DFT results

compound  space group  case  lab value  functional  remark  result
SnAg3  I4/mmm  -  -  r2SCAN meta-GGA  -  lowest optical phonon at the zone centre (negative if imaginary) 81.43 cm⁻¹
CoMgPCl  I-4m2  -  -  DFT (PBE)  not the ground state  calculated band gap 0.0 eV
NiCo3Si8  I4/mmm  uniaxial strain ∥ [110]: +0.75%  -  DFT (PBE)  -  mean transverse strain -0.223 %
ordered PtGe0.25Si0.75  Pm  -  -  PET-OMat-S (machine-learned potential)  -  volume 16 Å³/atom
Al3P2Sb  P3m1  -  -  DFT (PBEsol)  doubtful: the gap is so narrow that the bands may be crossed or inverted  calculated band gap 0.1 eV
Ruddlesden-Popper ZrBa2O4  -  uniaxial strain ∥ [110]: -1.5%  unstrained ZrBa2O4 (I4/mmm): volume 17.16 Å³/atom (diffraction)  DFT (PBE)  -  volume 17 Å³/atom
naquite (FeSi)  -  -  smallest direct gap 0.08 eV (single crystal, 4.2 K, infrared reflectivity and THz spectroscopy)  DFT (PBE)  -  calculated smallest direct gap 0.184 eV
GeSe2  Ibam  cell parameters taken from SiSe2  unstrained GeSe2 (P21/c): band gap 2.5 eV (crystalline)  r²SCAN+rVV10  -  calculated smallest direct gap 1.207 eV
CaBaF2Cl2  R-3m  under 2 GPa  -  HSE06@PBE  -  calculated band gap 5.3 eV
ordered Ta0.5Nb0.5P  Cm  -  -  B3LYP  -  calculated band gap 0.0 eV
RuSi2  I4/mmm  on the lattice of RuAl2  -  DFT (PBEsol)  -  density of states within about 0.2 eV of the Fermi level 0.769 states/eV per atom; mean Fermi velocity 4.498 10⁵ m/s
Os4Al13  C2/m  uniaxial strain ∥ [100]: -0.75%  -  PET-OMat-S (machine-learned potential)  -  volume 16 Å³/atom
WNb3  P4/mmm  -  -  LAK  -  volume 18 Å³/atom
GaIn5N6  P3m1  uniaxial strain ∥ [0001]: +0.5%  -  HSE06 hybrid DFT  -  calculated band gap 0.7 eV
MoNb  Cmm2  ε_biax = -1.5% in the (001) plane  -  r2SCAN meta-GGA  -  volume 16 Å³/atom
Fe2LaBaO6  Fm-3m  in the ferromagnetic phase  -  optB88-vdW  -  net magnetic moment 0.7 μB/atom
VO2  P42nm  -  -  revPBE  not the ground state  net magnetic moment 0.0 μB/atom
ZnBeS2  P3m1  ε_biax = +3% in the (0001) plane  -  MACE-MPA-0 (machine-learned potential)  -  volume 18 Å³/atom
ordered CoGe0.5Si0.5  P21  uniaxial strain ∥ [010]: -0.5%  -  CHGNet 0.3.0 (machine-learned potential)  -  volume 12 Å³/atom
LiBS2  I-42d  -  -  MACE-MPA-0 (machine-learned potential)  -  formation energy -0.8 eV/atom
ordered Mo2Se0.75Te0.25  P3m1  -  -  r2SCAN meta-GGA  doubtful: it includes the strain energy of another functional's geometry  formation energy 0.3 eV/atom
NiCoSi  P63/mmc  cell parameters taken from PdNiSi  -  DFT-LDA  -  density of states at the Fermi level 0.913 states/eV per atom; largest spin moment on one atom 0.000 μB
MoReS2Te2  P3m1  ε_biax = -2% in the (0001) plane  -  DFT-LDA  -  calculated band gap 0.0 eV
ordered Hf0.25Ti0.75Si  Pmmm  -  -  DFT (PBEsol)  -  longest distance from Hf to its first shell of neighbours 2.886 Å